Computed values

DFT (PBEsol) gives NPtV3 (Pmmm, no. 47) (remark: without LO-TO splitting) a highest phonon wavenumber at q = 0 (without LO–TO splitting) of 737 1/cm. r2SCAN meta-GGA predicts that Ag2Au4CdZn (I4/mmm, no. 139) (uniaxial strain ε = +1% along [110]) (remark: without LO-TO splitting) has a highest phonon wavenumber at q = 0 (without LO–TO splitting) of 157 1/cm. DFT (PBEsol) predicts that PbS2 (lead(IV) sulfide) (Pnnm, no. 58) (remark: without LO-TO splitting) has a highest phonon wavenumber at q = 0 (without LO–TO splitting) of 486 1/cm. PET-OMat-S (machine-learned potential) predicts that Mg2S3Te2Zn3 (R3m, no. 160) (uniaxial strain ε = -1% along [1-100]) (remark: without LO-TO splitting) has a highest phonon wavenumber at q = 0 (without LO–TO splitting) of 349 1/cm. PET-OMat-S+D3(BJ) (machine-learned potential) predicts that P2Se5 (phosphorus pentaselenide) (Fdd2, no. 43) (remark: without LO-TO splitting) has a highest phonon wavenumber at q = 0 (without LO–TO splitting) of 405 1/cm. r2SCAN meta-GGA gives Ga2MnRu3 (P-3m1, no. 164) (remark: without LO-TO splitting) a highest phonon wavenumber at q = 0 (without LO–TO splitting) of 252 1/cm. r2SCAN meta-GGA gives LaAgCdSb2 (P3m1) (remark: without LO-TO splitting) a highest phonon wavenumber at q = 0 (without LO–TO splitting) of 143 1/cm. GAM gives AsCd2Sb3Sn2 (C2, no. 5) (uniaxial strain ε = +1.5% along [100]) (remark: without LO-TO splitting) a highest phonon wavenumber at q = 0 (without LO–TO splitting) of 176 1/cm. Stillinger-Weber (force field) gives Cd4S3Te (Cm, no. 8) (uniaxial strain ε = -1% along [100]) (remark: without LO-TO splitting) a highest phonon wavenumber at q = 0 (without LO–TO splitting) of 368 1/cm. PET-OMat-S (machine-learned potential) gives InGa5PBi5 (Pmm2) (remark: without LO-TO splitting) a highest phonon wavenumber at q = 0 (without LO–TO splitting) of 253 1/cm. PET-OMAD-S (machine-learned potential) predicts that orthorhombic NiGe (Pnma) (+1% uniaxial strain along [001]) (remark: without LO-TO splitting) has a highest phonon wavenumber at q = 0 (without LO–TO splitting) of 276 1/cm. r2SCAN meta-GGA gives NiSi (nickel monosilicide) (Immm, no. 71) (remark: without LO-TO splitting) a highest phonon wavenumber at q = 0 (without LO–TO splitting) of 505 1/cm. Measurements on NiSi (Pnma) find a highest zone-centre phonon of 398 cm⁻¹ (film, Raman scattering at room temperature). PET-MAD-S 1.6 (machine-learned potential) predicts that HfFeIrIn (F-43m) (+1.2% biaxial strain in the (110) plane) (remark: without LO-TO splitting) has a highest phonon wavenumber at q = 0 (without LO–TO splitting) of 215 1/cm. optB88-vdW gives BrClSr (R-3m, no. 166) (keeping the BaClBr lattice) (remark: without LO-TO splitting) a highest phonon wavenumber at q = 0 (without LO–TO splitting) of 153 1/cm. HSE06 hybrid DFT gives AlCaF6 (Fm-3m, no. 225) (uniaxial [111] strain of +1.5%, laterally clamped) (remark: without LO-TO splitting) a highest phonon wavenumber at q = 0 (without LO–TO splitting) of 575 1/cm. SevenNet-l3i5 (machine-learned potential) predicts that Mo3Pt2W3 (R32, no. 155) (keeping the Ta3Mo3Pt2 lattice) (remark: without LO-TO splitting) has a highest phonon wavenumber at q = 0 (without LO–TO splitting) of 203 1/cm. PET-MAD-S 1.6 (machine-learned potential) predicts that F4La2S2Sr (I4/mmm, no. 139) (-0.5% isotropic strain within the (001) plane) (remark: without LO-TO splitting) has a highest phonon wavenumber at q = 0 (without LO–TO splitting) of 374 1/cm. HSE06 hybrid DFT gives ZrS2 (zirconium disulfide) (Fd-3m, no. 227) (remark: without LO-TO splitting) a highest phonon wavenumber at q = 0 (without LO–TO splitting) of 333 1/cm. Experiment gives ZrS2 (1T trigonal, P-3m1) a highest zone-centre phonon of 334 cm⁻¹ (300 K, micro-Raman spectroscopy). MACE-MPA-0 (machine-learned potential) predicts that AgAu6Li (Cmmm, no. 65) (uniaxial [010] strain of +1.5%, laterally clamped) (remark: without LO-TO splitting) has a highest phonon wavenumber at q = 0 (without LO–TO splitting) of 231 1/cm. MEAM (force field) gives Cu2Pt3 (R-3m, no. 166) (pressure: 8 GPa) (remark: without LO-TO splitting) a highest phonon wavenumber at q = 0 (without LO–TO splitting) of 195 1/cm. DFT (PBEsol) predicts that AlAuZr (P63/mmc, no. 194) (uniaxial strain ε = +3% along [11-20]) (remark: without LO-TO splitting) has a highest phonon wavenumber at q = 0 (without LO–TO splitting) of 314 1/cm. PET-OMat-S (machine-learned potential) gives Ag2HfSeTe2 (Cmc21, no. 36) (remark: without LO-TO splitting) a highest phonon wavenumber at q = 0 (without LO–TO splitting) of 214 1/cm. PET-MAD-S 1.6 (machine-learned potential) predicts that C3TaTi5 (R3, no. 146) (remark: without LO-TO splitting) has a highest phonon wavenumber at q = 0 (without LO–TO splitting) of 700 1/cm. PET-OMAD-S+D3(BJ) (machine-learned potential) gives KRbS (P42/mmc, no. 131) (remark: without LO-TO splitting) a highest phonon wavenumber at q = 0 (without LO–TO splitting) of 193 1/cm. PET-OMAD-S (machine-learned potential) gives AgCa6Pt (Amm2, no. 38) (uniaxial [010] strain of +2.25%, laterally clamped) (remark: without LO-TO splitting) a highest phonon wavenumber at q = 0 (without LO–TO splitting) of 193 1/cm. DFT-LDA gives AgPd2Pt (P4/mmm, no. 123) (remark: without LO-TO splitting) a highest phonon wavenumber at q = 0 (without LO–TO splitting) of 217 1/cm. PET-OMat-S (machine-learned potential) predicts that half-Heusler PdSbSc (remark: without LO-TO splitting) has a highest phonon wavenumber at q = 0 (without LO–TO splitting) of 210 1/cm. PET-OMat-S (machine-learned potential) predicts that As2BaInS4 (I222, no. 23) (remark: without LO-TO splitting) has a highest phonon wavenumber at q = 0 (without LO–TO splitting) of 270 1/cm. DFT (PBEsol) predicts that BeZn3Se2Te2 (Pmm2) (at 1.5 GPa) (remark: without LO-TO splitting) has a highest phonon wavenumber at q = 0 (without LO–TO splitting) of 488 1/cm. r2SCAN meta-GGA gives CoCu2Ni (P4/mmm, no. 123) (remark: without LO-TO splitting) a highest phonon wavenumber at q = 0 (without LO–TO splitting) of 276 1/cm. HSE06 hybrid DFT gives BaCdSn (P63/mmc) (remark: without LO-TO splitting) a highest phonon wavenumber at q = 0 (without LO–TO splitting) of 152 1/cm. DFT (PBEsol) gives Pb4PtS4Se (R-3m, no. 166) (remark: without LO-TO splitting) a highest phonon wavenumber at q = 0 (without LO–TO splitting) of 257 1/cm.